1. orthorhombic BaSrPb2O6 in No. 26: DFT-r2SCAN density 7.97 g/cm³, energy above competing phases 9 meV/atom, cohesive energy 4.57 eV/atom
2. stannite Cu2HgGeS4: DFT-HSE06 volume 20.2 Å³/atom [observed: volume 19.84 Å³/atom (diffraction)]
3. rhombohedral Ac6OsO12 in No. 148: DFT-r2SCAN (remark: the magnetic order is undecided) magnetic moment 0.11 μB/atom
4. beta-Ga2O3: r2SCAN0 static dielectric constant 10.2 [observed: static permittivity 10 (β, monoclinic)]
5. chalcopyrite MgSiAs2 in No. 122: DFT-r2SCAN lattice thermal conductivity in its best direction at 300 K by the Boltzmann equation in r2SCAN 21.35 W/(m K)
6. beta-Ni2P2O7: DFT-r2SCAN distance of the first peak above the first inflection 0.5 eV
7. perovskite CaCrO3: r2SCAN+U magnetic moment 0.00 μB/atom
8. orthorhombic NaCuZrS3 in No. 63: HSE06, on the structure from r2SCAN electronic permittivity in HSE06 6.87